Simulation summary

According to LAK, La3YSc2O6 (C2/m) (+1% uniaxial strain along [001]) has a calculated band gap E$_g$ of 0.00 eV.
According to HSE06+D3(BJ), S5 Sn3 Te1 (P3m1) has a calculated band gap E$_g$ of 0.00 eV.
At the LDA level, Na2IrBr5 (P4/mmm) shows a calculated band gap E$_g$ of 0.00 eV.
At the HSE06 level, As2 Ga1 In1 (Fd-3m) shows a calculated band gap E$_g$ of 0.00 eV. When Ga0.5In0.5As (alloy, F-43m) is measured, the band gap is 0.81 eV.
At the mBEEF level, Cd4 Hg1 Te6 Zn1 (P3m1) (under uniaxial strain of +3% in the [0001] direction, other dimensions fixed) shows a calculated band gap E$_g$ of 0.43 eV.
According to BLYP, Co3 Ge2 (R-3m) has a calculated band gap E$_g$ of 0.00 eV.
According to r2SCAN, Ca1 Co1 S6 Sr2 (P2$_1$/c) (ferromagnetic configuration) has a calculated band gap E$_g$ of 0.28 eV.
According to HSEsol, Hg1 In2 O4 (Fd-3m) has a calculated band gap E$_g$ of 1.53 eV.
According to M06-2X, InGaS3 (P61) has a calculated band gap E$_g$ of 5.76 eV. Measurements on it find a band gap of 2.73 eV (imaging spectroscopic ellipsometry).
According to HSE06, Li2 Pd1 S2 (Cmc2$_1$) has a calculated band gap E$_g$ of 1.72 eV.
At the HSE06 level, Cl4 Ga1 Li1 (I-4) (at a pressure of 1 GPa) shows a calculated band gap E$_g$ of 6.30 eV.
According to sX-LDA, Ga1 Sn1 Ti4 (P-6m2) has a calculated band gap E$_g$ of 0.00 eV.
According to PBEsol, B2 Co9 Ge4 (I-42m) (under uniaxial strain of +4.5% in the [001] direction, other dimensions fixed) has a calculated band gap E$_g$ of 0.00 eV.
At the DD-RSH-CAM level, Cd1 O6 Ti1 W1 (P-31c) shows a calculated band gap E$_g$ of 5.00 eV.
According to HSEsol, Hf1 Pt2 Se6 (C2/m) has a calculated band gap E$_g$ of 0.98 eV.
According to AM05, As4 In2 Mg1 Sn1 (C2) (remark: doubtful: the gap is so narrow that the bands may be crossed or inverted) has a calculated band gap E$_g$ of 0.11 eV.
According to r2SCAN, Mg2GeSiO6 (Cc) (+2.4% uniaxial strain along [001]) has a calculated band gap E$_g$ of 4.03 eV.
At the HSE06 level, Al1 Pd2 Pt1 (Fmmm) (+2% strain applied along the [100] axis) shows a calculated band gap E$_g$ of 0.00 eV.
According to LDA, Hf2 Ir1 Si2 (C2/m) (at a pressure of 2 GPa) has a calculated band gap E$_g$ of 0.00 eV.
At the LDA level, InGaAsSb (P3m1) shows a calculated band gap E$_g$ of 0.00 eV.
According to PBEsol+DMFT, PdCuAsO (P4/nmm) (-0.75% biaxial strain in the (001) plane) has a calculated band gap E$_g$ of 0.00 eV.
According to PBEsol, Co2 Ni5 Pd1 Pt1 (P-1) (ordered, space group P-1, 100% unlike pairs) (remark: doubtful: it relaxed to a cell whose proportions differ from the given one's by over 8%) has a calculated band gap E$_g$ of 0.00 eV.
At the r2SCAN level, MgV5O12 (C2) (remark: doubtful: the gap is so narrow that the bands may be crossed or inverted) shows a calculated band gap E$_g$ of 0.12 eV.
At the rVV10 level, C$_5$H$_3$I$_2$N (Fmm2) (under uniaxial strain of +1.5% in the [100] direction, other dimensions fixed) shows a calculated band gap E$_g$ of 2.65 eV.
At the LDA level, Co1 Hf6 Te2 (P-62m) (using the Hf$_6$CoSe$_2$ cell parameters) shows a calculated band gap E$_g$ of 0.00 eV.
At the RS-DDH level, In1 N3 W1 (Pmc2$_1$) shows a calculated band gap E$_g$ of 1.43 eV.
At the HSE12 level, SrPb3Ti4O12 (Amm2) shows a calculated band gap E$_g$ of 3.43 eV.
At the PBEsol level, Co8 Sc1 Ti3 (R3m) shows a calculated band gap E$_g$ of 0.00 eV.
According to r2SCAN, Fe3Zn (Fm-3m) has a calculated band gap E$_g$ of 0.00 eV.
At the HSE06 level, ScPd2Ga4 (R-3m) shows a calculated band gap E$_g$ of 0.00 eV.
At the HSE06 level, gamma′-Ni3Al (Pm-3m) (-0.8% uniaxial strain along [111]) shows a calculated band gap E$_g$ of 0.00 eV. As measured, unstrained Ni3Al (Cu3Au type, Pm-3m) has a band gap of 0 eV (a metal, no gap).
According to r2SCANh, CsSe3 (P-1) (on the lattice of CsS3) has a calculated band gap E$_g$ of 1.14 eV.